First-principles data

Mn4V5Ti (P4/mmm)
functional: DFT-PBEsol
elastic constant C33: 392.4 GPa
elastic constant C44: 88.28 GPa
Poisson's ratio (Hill average): 0.298
longitudinal speed of sound in a polycrystal: 7.194 km/s
transverse speed of sound in a polycrystal: 3.861 km/s
elastic Debye temperature: 560.5 K

Ru2LaSi2N (I4/mmm)
functional: DFT-HSE06
elastic constant C33: 278.4 GPa
elastic constant C44: 66.57 GPa
Poisson's ratio (Hill average): 0.334

SrBaSbCl (R3m)
functional: DFT-HSE06
elastic constant C33: 24.62 GPa
elastic constant C44: 8.71 GPa
Poisson's ratio (Hill average): 0.365
longitudinal speed of sound in a polycrystal: 2.695 km/s
transverse speed of sound in a polycrystal: 1.244 km/s
elastic Debye temperature: 124.1 K

Pt2Sc3 (P-3m1)
functional: DFT-PBEsol
elastic constant C33: 184.4 GPa
elastic constant C44: 56.02 GPa
Poisson's ratio (Hill average): 0.322
longitudinal speed of sound in a polycrystal: 4.563 km/s
transverse speed of sound in a polycrystal: 2.338 km/s
elastic Debye temperature: 288.0 K

SnTa4C2As (P-6m2)
functional: DFT-PBEsol
elastic constant C33: 316.0 GPa
elastic constant C44: 129.7 GPa
Poisson's ratio (Hill average): 0.293
longitudinal speed of sound in a polycrystal: 5.003 km/s
transverse speed of sound in a polycrystal: 2.706 km/s
elastic Debye temperature: 367.1 K

Cu4ZrMg3 (R-3m)
functional: DFT-PBEsol
elastic constant C33: 169.4 GPa
elastic constant C44: 29.04 GPa
Poisson's ratio (Hill average): 0.309
longitudinal speed of sound in a polycrystal: 5.009 km/s
transverse speed of sound in a polycrystal: 2.631 km/s
elastic Debye temperature: 351.2 K

Bi3Sn2In5Au5 (R3m)
functional: DFT-PBEsol
elastic constant C33: 81.73 GPa
elastic constant C44: 12.00 GPa
Poisson's ratio (Hill average): 0.436

Sc2BaS3 (P-3m1)
functional: DFT-PBEsol
elastic constant C33: 135.7 GPa
elastic constant C44: 68.07 GPa
Poisson's ratio (Hill average): 0.261
longitudinal speed of sound in a polycrystal: 5.783 km/s
transverse speed of sound in a polycrystal: 3.291 km/s
elastic Debye temperature: 397.1 K

YScSb (P4/nmm)
functional: DFT-PBEsol
elastic constant C33: 158.3 GPa
elastic constant C44: 40.37 GPa
Poisson's ratio (Hill average): 0.255
longitudinal speed of sound in a polycrystal: 4.877 km/s
transverse speed of sound in a polycrystal: 2.798 km/s
elastic Debye temperature: 317.5 K

RbLi2F3 (Immm)
functional: DFT-PBEsol
elastic constant C33: 86.73 GPa
elastic constant C44: 18.69 GPa
Poisson's ratio (Hill average): 0.341

LiRaAgAs2 (I-4m2)
functional: DFT-PBEsol
elastic constant C33: 77.05 GPa
elastic constant C44: 42.16 GPa
Poisson's ratio (Hill average): 0.240
longitudinal speed of sound in a polycrystal: 3.733 km/s
transverse speed of sound in a polycrystal: 2.182 km/s
elastic Debye temperature: 254.2 K

Y2ZrIr3 (P63/mmc)
functional: DFT-PBEsol
elastic constant C33: 289.5 GPa
elastic constant C44: 20.33 GPa
Poisson's ratio (Hill average): 0.369
longitudinal speed of sound in a polycrystal: 4.330 km/s
transverse speed of sound in a polycrystal: 1.971 km/s
elastic Debye temperature: 248.2 K

Ga2SiTe (I-42d)
functional: DFT-r2SCAN
elastic constant C33: 92.50 GPa
elastic constant C44: 44.69 GPa
Poisson's ratio (Hill average): 0.242
longitudinal speed of sound in a polycrystal: 4.694 km/s
transverse speed of sound in a polycrystal: 2.737 km/s
elastic Debye temperature: 305.9 K

Pd2ZrSc3 (P4/mmm)
functional: DFT-PBEsol
elastic constant C33: 118.2 GPa
elastic constant C44: 51.97 GPa
Poisson's ratio (Hill average): 0.323
longitudinal speed of sound in a polycrystal: 4.890 km/s
transverse speed of sound in a polycrystal: 2.500 km/s
elastic Debye temperature: 311.9 K

Pt3Ru4 (I4/mmm)
functional: DFT-PBEsol
elastic constant C33: 493.5 GPa
elastic constant C44: 165.9 GPa
Poisson's ratio (Hill average): 0.273
longitudinal speed of sound in a polycrystal: 5.683 km/s
transverse speed of sound in a polycrystal: 3.177 km/s
elastic Debye temperature: 436.3 K

TaYN2 (P63/mmc)
functional: DFT-PBEsol
elastic constant C33: 521.2 GPa
elastic constant C44: 182.9 GPa
Poisson's ratio (Hill average): 0.228
longitudinal speed of sound in a polycrystal: 6.902 km/s
transverse speed of sound in a polycrystal: 4.095 km/s
elastic Debye temperature: 592.7 K

Cr4W3V (P4/mmm)
functional: DFT-PBEsol
elastic constant C33: 521.2 GPa
elastic constant C44: 96.71 GPa
Poisson's ratio (Hill average): 0.310
longitudinal speed of sound in a polycrystal: 5.927 km/s
transverse speed of sound in a polycrystal: 3.113 km/s
elastic Debye temperature: 439.7 K

Ir5MoV4 (P4/mmm)
functional: DFT-PBEsol
elastic constant C33: 449.4 GPa
elastic constant C44: 175.0 GPa
Poisson's ratio (Hill average): 0.301
longitudinal speed of sound in a polycrystal: 5.701 km/s
transverse speed of sound in a polycrystal: 3.044 km/s
elastic Debye temperature: 423.5 K

AlNaSe2 (I-42d)
functional: DFT-PBEsol
elastic constant C33: 24.13 GPa
elastic constant C44: 17.21 GPa
highest zone-centre vibration of the computed cell: 378.1 cm⁻¹
Poisson's ratio (Hill average): 0.357
longitudinal speed of sound in a polycrystal: 3.532 km/s
transverse speed of sound in a polycrystal: 1.667 km/s

W4PtCuAl10 (I4/mmm)
functional: DFT-HSE06
elastic constant C33: 327.5 GPa
elastic constant C44: 105.5 GPa
Poisson's ratio (Hill average): 0.251

SnGe3Si3 (R3m)
functional: DFT-PBEsol
elastic constant C33: 148.7 GPa
elastic constant C44: 40.59 GPa
Poisson's ratio (Hill average): 0.243
Vickers hardness (empirical estimate): 6.573 GPa

ZnNiAs (P4/nmm)
functional: DFT (LDA)
elastic constant C33: 263.7 GPa
elastic constant C44: 47.64 GPa
Poisson's ratio (Hill average): 0.334
longitudinal speed of sound in a polycrystal: 4.969 km/s
transverse speed of sound in a polycrystal: 2.480 km/s
elastic Debye temperature: 345.9 K

MnNb2Ta2 (I4/mmm)
functional: DFT-PBEsol
elastic constant C33: 321.6 GPa
elastic constant C44: 63.21 GPa
Poisson's ratio (Hill average): 0.348
longitudinal speed of sound in a polycrystal: 4.964 km/s
transverse speed of sound in a polycrystal: 2.397 km/s
elastic Debye temperature: 318.1 K

TaTiMg (P4/nmm)
functional: DFT-PBEsol
elastic constant C33: 84.42 GPa
elastic constant C44: 64.44 GPa
Poisson's ratio (Hill average): 0.272

Ti2Ni2AlBi (I-42d)
functional: DFT-PBEsol
elastic constant C33: 225.0 GPa
elastic constant C44: 68.93 GPa
Poisson's ratio (Hill average): 0.268
longitudinal speed of sound in a polycrystal: 5.468 km/s
transverse speed of sound in a polycrystal: 3.081 km/s
elastic Debye temperature: 400.1 K

MgCs2Br4 (I4/mmm)
functional: DFT (LDA)
elastic constant C33: 48.09 GPa
elastic constant C44: 2.99 GPa
highest zone-centre vibration of the computed cell: 240.4 cm⁻¹
Poisson's ratio (Hill average): 0.346
longitudinal speed of sound in a polycrystal: 2.865 km/s
transverse speed of sound in a polycrystal: 1.391 km/s

PdKCsH4 (I-4m2)
functional: DFT-PBEsol
elastic constant C33: 28.63 GPa
elastic constant C44: 5.04 GPa
Poisson's ratio (Hill average): 0.333
longitudinal speed of sound in a polycrystal: 2.564 km/s
transverse speed of sound in a polycrystal: 1.283 km/s
elastic Debye temperature: 154.4 K

Zn4MoTi5 (P4/mmm)
functional: DFT-PBEsol
elastic constant C33: 162.5 GPa
elastic constant C44: 74.12 GPa
Poisson's ratio (Hill average): 0.318
longitudinal speed of sound in a polycrystal: 5.613 km/s
transverse speed of sound in a polycrystal: 2.897 km/s
elastic Debye temperature: 391.0 K

GaIn2AgSc4 (R-3m)
functional: DFT-PBEsol
elastic constant C33: 160.4 GPa
elastic constant C44: 24.98 GPa
Poisson's ratio (Hill average): 0.345
longitudinal speed of sound in a polycrystal: 4.451 km/s
transverse speed of sound in a polycrystal: 2.164 km/s
elastic Debye temperature: 265.3 K

HgCdGeSiP4 (I-4)
functional: DFT-PBEsol
elastic constant C33: 106.5 GPa
elastic constant C44: 52.67 GPa
highest zone-centre vibration of the computed cell: 457.1 cm⁻¹
energy of mixing from Cd2GeSiP4 and Hg2GeSiP4 in the I-4 structure: -0.003 meV/atom
Poisson's ratio (Hill average): 0.285
longitudinal speed of sound in a polycrystal: 5.040 km/s

TiNbCN (P-6m2)
functional: DFT-PBEsol
elastic constant C33: 629.0 GPa
elastic constant C44: 137.7 GPa
Poisson's ratio (Hill average): 0.341
measured: TiNbCN (alloy, Fm-3m): Poisson's ratio 0.22 (sound velocity)

Al2SrS4 (I422)
functional: DFT-HSE06
elastic constant C33: 126.3 GPa
elastic constant C44: 23.83 GPa
Poisson's ratio (Hill average): 0.240
longitudinal speed of sound in a polycrystal: 5.039 km/s
transverse speed of sound in a polycrystal: 2.945 km/s
elastic Debye temperature: 338.8 K